InBi (P4/nmm): theory against experiment

Volume: calculated: DFT (PBE) 31.3 Å³/atom; optB88-vdW 32.43 Å³/atom; r2SCAN meta-GGA 31.53 Å³/atom; SevenNet-l3i5 (machine-learned potential) 31.41 Å³/atom; DFT (PBEsol) 29.2 Å³/atom; vdW-DF3-opt1 29.67 Å³/atom; DFT-LDA 28.62 Å³/atom; HSEsol 29.35 Å³/atom; OFR2 29.89 Å³/atom; vdW-DF-cx 29.38 Å³/atom; MS0 29.91 Å³/atom; r2SCAN-L 31.74 Å³/atom; HSE06 hybrid DFT 30.56 Å³/atom; r2SCAN+rVV10 30.49 Å³/atom | measured: 29.88 Å³/atom (diffraction)
Grüneisen parameter at 300 K: calculated: r2SCAN+rVV10 0.93 | measured: 0.6 (B10 tetragonal, 298 K, approximate value)
Lattice constant a: calculated: DFT (PBE) 4.961 Å; PBE+D3(BJ) 4.912 Å; r2SCAN meta-GGA 4.873 Å; DFT (PBEsol) 4.888 Å; r2SCAN+D3(BJ) 4.843 Å | measured: 5.015 Å; 5 Å (PH4I type (B10)); 5.01 Å (tetragonal P4/nmm, powder XRD refinement); 4.991 Å (single crystal, single-crystal X-ray diffraction)